DFT results

According to GFN1-xTB (tight binding), trigonal WNbS2Se2 (P3m1, #156) (+1% biaxial strain in the (0001) plane) has a theoretical band gap of 0.00 eV.

At the r2SCAN+D3(BJ) level, rhombohedral Cu3KO2 (R-3m, #166) (at 2.5 GPa) shows a theoretical band gap of 1.59 eV.

According to PBE, orthorhombic BiPbO2Cl (Cmcm, #63) has a theoretical band gap of 2.04 eV. When it is measured, the optical gap is 2.45 eV (at an unstated temperature, by diffuse reflectance, on a powder).

According to LDA, trigonal Ga2YBN4 (P3m1, #156) (on the lattice of ScGa2BN4) has a theoretical band gap of 1.95 eV.